First-principles data

| Compound | Space group | System | experimental value | Functional | Remark | Result |
|---|---|---|---|---|---|---|
| InGaAlN3 | P3m1 | +2% uniaxial strain along [0001] | - | LDA | - | calculated band gap 0.68 eV |
| BaO | P6_3/m | - | - | rigid-ion Morse (force field) | - | energy relative to the rocksalt structure 407.7 meV/atom |
| Al3As2GaP2 | Amm2 | ε_[100] = -0.8%, uniaxial | - | r2SCAN | - | lattice constant a 3.911 Å; lattice constant b 7.882 Å; lattice constant c 11.18 Å; density 3.493 g/cm³; mean distance to the nearest neighbour 2.395 Å; shortest distance from P to its first shell of neighbours 2.379 Å |
| RbSSeY | R3m | - | - | PBEsol | - | hole mass (harmonic mean over directions) 0.484 m_e |
| orthorhombic PtSi | Pnma | sheared by +4.5% between the [010] and [100] axes | - | r2SCAN | without LO-TO splitting | highest zone-center phonon 412 cm-1 |
| Sc2Sn | P6_3/mmc | - | - | HISS | - | lowest optical phonon at the zone centre (negative if imaginary) 86.37 cm⁻¹ |
| Ba2ClO3Sc | P4/nmm | - | - | r2SCAN | - | calculated smallest direct gap 4.199 eV |
| CaF6KSc | P-6 | - | - | LDA | - | volume 11.5 Å³/atom |
| CN4Ta4Ti | P3m1 | - | - | HSE06 | - | magnetic moment 0.06 μB/atom |
| In2S3 | R-3c | -1% biaxial strain in the (11-20) plane | unstrained In2S3 (R-3c): volume 21.83 Å³/atom (diffraction) | r2SCAN | - | volume 22.1 Å³/atom |
| Ga2In2N5Sc | Imm2 | - | - | PBEsol | - | hole mass (harmonic mean over directions) 0.586 m_e; shear modulus (Hill average) 60.75 GPa; Young's modulus (Hill average) 161.2 GPa; Poisson's ratio (Hill average) 0.327; longitudinal speed of sound in a polycrystal 6.296 km/s |
| GeNb4Sc4Sn3 | I4mm | - | - | rev-vdW-DF2 | doubtful: it includes the strain energy of another functional's geometry | formation energy -0.43 eV/atom |